Calculated properties

Crystal & Space group & System & experimental value & Theory & Remark & Result \\
\hline
PtAgSn2 & P-3m1 & on the lattice of PtCuSn2 & - & PET-OMat-S (machine-learned potential) & without LO-TO splitting & top optical phonon 256 cm-1 \\
ordered WGe₀.₅Si₁.₅ & Amm2 & (100) in-plane biaxial strain of +1.5% & - & DFT (PBE) & - & density of states within about 0.2 eV of the Fermi level 0.156 states/eV per atom; energy relative to the unstrained cell 10.00 meV/atom; mean in-plane stress, positive in tension 7.159 GPa \\
AlB₄N₅ & Cm & - & - & rev-vdW-DF2 & - & energy of formation -1.16 eV/atom \\
RuMoN₂ & P3̄m1 & - & - & MACE-MPA-0 (machine-learned potential) & without LO-TO splitting & top optical phonon 473 cm-1 \\
Ba₂TiRuO₆ & Fm3̄m & relaxed from Fm-3m & - & DFT (PBE) & - & net moment 0.20 μB/atom \\
ZrSnO4 & Cmmm & -1% biaxial strain in the (010) plane & - & rigid-ion Morse (force field) & without LO-TO splitting & top optical phonon 918 cm-1 \\
wurtzite cadmium(II) telluride & P6₃mc & - & CdTe (wurtzite, P63mc): band gap 1.53 eV (nanostructure, micro-photoluminescence) & HSE06 hybrid DFT & - & computed smallest direct gap 1.401 eV \\
NbCr₅B₃ & Pmma & - & - & DFT (PBE) & - & energy of formation -0.34 eV/atom \\
CoCu & P6̄m2 & - & - & r2SCAN meta-GGA & - & density of states within about 0.2 eV of the Fermi level 0.580 states/eV per atom; mean Fermi velocity 4.924 10⁵ m/s; spin polarisation near the Fermi level -53.88 %; largest spin moment on one atom 1.935 μB \\
W₂SnGeO₈ & Cmm2 & - & - & DFT (PBEsol) & - & volume 12.7 Å³/atom \\
tulameenite (FePt₂Cu) & - & - & - & DFT (PBEsol) & not the ground state & mean Fermi velocity 3.681 10⁵ m/s; spin polarisation near the Fermi level -59.78 %; largest spin moment on one atom 3.133 μB \\
SnSSe & - & sheet, +1.2% biaxial strain in its plane & - & PBE+D3(BJ) & doubtful & electron affinity 5.11 eV \\
CdMnTi₂O₆ & R3̄ & ordered, space group R3̄, 100% unlike pairs & - & r2SCAN meta-GGA & doubtful: it includes the strain energy of another functional's geometry & energy of formation -2.71 eV/atom \\
La₁₁Ni₄In₉ & Cmmm & - & - & r²SCAN+SOC & - & density of states within about 0.4 eV of the Fermi level 0.641 states/eV per atom \\
In₄Ga₂P₃As₃ & Cm & - & - & PBE+D3(BJ) & doubtful: it includes the strain energy of another functional's geometry & energy of formation -0.21 eV/atom \\
MoCr₂Si₆ & C222 & (001) in-plane biaxial strain of +0.5% & - & DFT (PBE) & - & longest distance from Mo to its first shell of neighbours 2.609 Å; strain normal to the (001) plane -0.265 % \\
GeSi5N8 & R-3m & +0.75% biaxial strain in the (0001) plane & - & GFN1-xTB (tight binding) & - & volume 9.3 Å³/atom \\
FeCoNi & Amm2 & (001) in-plane biaxial strain of +1.5% & - & DFT (PBEsol) & - & computed band gap 0.00 eV \\
CdZn3Se2Te2 & Pm & +2.4% biaxial strain in the (001) plane, other dimensions held & - & DFT (PBEsol) & - & energy relative to the unstrained cell 10.18 meV/atom; mean in-plane stress, positive in tension 2.611 GPa \\
TiZrSe2Te2 & - & sheet & - & DFT (PBE) & doubtful & work function 4.96 eV \\
MgGa2As2 & Cmmm & - & - & r2SCAN meta-GGA & - & lattice constant a 3.779 Å; lattice constant b 19.56 Å; lattice constant c 2.774 Å; density 5.079 g/cm³; mean distance to the nearest neighbour 2.596 Å \\
tetragonal barium metatitanate & - & (100) in-plane biaxial strain of +1.5% & unstrained BaTiO3 (P4mm): volume 12.86 Å³/atom (diffraction) & DFT (PBE) & - & volume 13.8 Å³/atom \\
In₃AlN₃As & Pm & - & - & DFT (PBE) & - & mean distance from the N site to its 4 nearest neighbours 2.171 Å \\
InBSb₂ & R3m & - & - & PET-MAD-S 1.6 (machine-learned potential) & - & elastic constant C44 29.61 GPa; Poisson's ratio (Hill average) 0.271; Vickers hardness (empirical estimate) 4.311 GPa; longitudinal speed of sound in a polycrystal 3.898 km/s; transverse speed of sound in a polycrystal 2.183 km/s; elastic Debye temperature 245.5 K \\